Computed values

[PW91] PbTi2SnS6 (P4/mmm) (remark: doubtful): near-Fermi-level density of states (DOS, window half-width ≈ 0.2 eV) = 0.271 states/eV per atom
[PBE+D3(BJ)] HfZrS4 (P-3m1), (0001)-plane biaxial strain: +4.5%, cell clamped out of plane (remark: without LO-TO splitting): ω_max(Γ) = 310 cm-1
[rigid-ion Morse (force field)] theta-alumina: V/N = 9 Å³/atom [experimental value: volume 9.37 Å³/atom (diffraction)]
[PBE] NiPtAsI (P3m1), keeping the PdPtAsI lattice: near-Fermi-level density of states (DOS, window half-width ≈ 0.2 eV) = 0.733 states/eV per atom, mean magnitude of the group velocity on the Fermi surface = 2.799 10⁵ m/s
[rev-vdW-DF2] Cd6SSe2Te3 (C2/m): near-Fermi-level density of states (DOS, window half-width ≈ 0.4 eV) = 0.258 states/eV per atom
[PBE+D3(BJ)] H4MgZnO4 (C2/m), +0.75% axial strain in the [010] direction: longest Zn bond length in the first coordination shell = 2.149 Å, average transverse strain = -0.187 %
[PBEsol] stannite-type copper zinc germanium sulfide, keeping the Cu2ZnSnS4 lattice: G_Hill = 35.45 GPa, VRH Young's modulus = 89.28 GPa, second-order elastic constant C11 = 92.26 GPa, second-order elastic constant C12 = 46.41 GPa, second-order elastic constant C13 = 46.75 GPa
[PBEsol] CaLa2Se4 (I-42d): frequency of the lowest Γ-point optical mode (negative values denote imaginary frequencies) = 81.79 cm-1, relative permittivity ε_r (electronic contribution, averaged over directions) = 9.133, n_avg (long-wavelength limit, mean over directions) = 3.022
[r2SCAN] NiAgCu (I4mm), under 3 GPa: near-Fermi-level density of states (DOS, window half-width ≈ 0.2 eV) = 0.578 states/eV per atom, mean magnitude of the group velocity on the Fermi surface = 4.808 10⁵ m/s
[revPBE] rhombohedral aluminum carbide (R-3m): frequency of the lowest Γ-point optical mode (negative values denote imaginary frequencies) = 166.0 cm-1
[PBEsol] HfVO4 (Pc): near-Fermi-level density of states (DOS, window half-width ≈ 0.4 eV) = 0.354 states/eV per atom, spin polarization around the Fermi energy = 97.44 %, largest on-site spin moment = 0.759 Bohr magnetons
[vdW-DF-C09] K6MnO4 (P6_3mc), ferromagnetic (remark: doubtful: it includes the strain energy of another functional's geometry): formation energy = -1.4 eV atom⁻¹
[PBEsol] Sr2ZrTiO6 (Pmm2) (remark: doubtful): formation energy = -3.3 eV atom⁻¹
[HSE06@PBE] In4TeSe2S (P3m1), P3m1 chemical order, 25% hetero-pairs: calculated electronic band gap = 0.8 eV
[PBE] Al4BiAs2Sb (R3m): formation energy = -0.2 eV atom⁻¹
[PBE] ScRuP (P-62m), +1% biaxial strain in the (0001) plane: strain perpendicular to the (0001) plane = -0.736 %
[rSCAN] cubic strontium hafnate (Pm-3m), under 2 GPa: frequency of the lowest Γ-point optical mode (negative values denote imaginary frequencies) = 48.25 cm-1
[MACE-MPA-0 (machine-learned potential)] HfNiSi2 (Pmn2_1), +1.5% axial strain in the [100] direction: V/N = 14 Å³/atom
[HSE06@PBE] GaAlO3 (R3): calculated E_g^dir = 5.394 eV [experimental value: GaAlO3 (alloy, R-3c): band gap 6.45 eV (film, XPS energy-loss onset)]
[PBE] Rb2NaFeSi2 (Ibam): calculated lowest unoccupied minus highest occupied band energy on the Brillouin-zone sampling grid (can exceed the band gap, 0 if smaller than 0.1 eV) = 0.00 eV
[PBEsol] LiAg2P (Fm-3m): volumetric mass density = 6.959 g cm⁻³, average nearest-neighbour interatomic distance = 2.699 Å, cell length a = 6.233 Å, mean distance between the phosphorus site and the 8 closest atoms = 2.699 Å
[PBEsol] zinc-blende hafnium carbide, +3% axial strain in the [001] direction: volumetric mass density = 10.01 g cm⁻³, average nearest-neighbour interatomic distance = 2.174 Å, shortest bond length from C to its first coordination sphere = 2.174 Å, longest C bond length in the first coordination shell = 2.174 Å, average transverse strain = -1.372 % [experimental value: unstrained HfC (rocksalt, Fm-3m): density 12.3 g/cm³ (298 K)]
[PET-OMat-S (machine-learned potential)] InGa3Sb4 (Amm2), under 1 GPa: V/N = 31 Å³/atom
[PBEsol] Al3InP4 (P-43m), (001) in-plane biaxial strain of -0.5%: frequency of the lowest Γ-point optical mode (negative values denote imaginary frequencies) = 89.84 cm-1